We ran PET-OMAD-S (machine-learned potential) on rhombohedral ordered In0.25Ga0.5Al0.25Sb in No. 160 (under biaxial strain of +1% in the (11-20) plane) and found that its volume is 30.6 Å³ per atom.
When orthorhombic Mo3SnS8 (molybdenum tin sulfide) in No. 44 is calculated with rev-vdW-DF2, the volume is 19.2 Å³ per atom.
When rock salt MnS is calculated with DFT (PBE) (remark: not the ground state; doubtful), the volume is 16.4 Å³ per atom. Measurements on it find a volume of 17.82 Å³/atom (diffraction).
We ran GFN1-xTB (tight binding) on SnSi2Ge3 in P3m1 (+1% uniaxial strain along [0001]) and found that its volume is 24.7 Å³ per atom.
When tetragonal CdMnTe2 (cadmium manganese telluride) in No. 123 is calculated with DFT-LDA (remark: not the ground state), the volume is 24.8 Å³ per atom.
When hexagonal LiNa2O4Sb in No. 187 (under biaxial strain of +1% in the (0001) plane) is calculated with DFT (PBE), the volume is 13.7 Å³ per atom.
We ran DFT-LDA on CoPt2NiSi4 in Pm and found that its volume is 13.0 Å³ per atom.
When orthorhombic GeIrPtSi in No. 31 (uniaxial strain ∥ [010]: +1%) is calculated with CHGNet 0.3.0 (machine-learned potential), the volume is 15.8 Å³ per atom.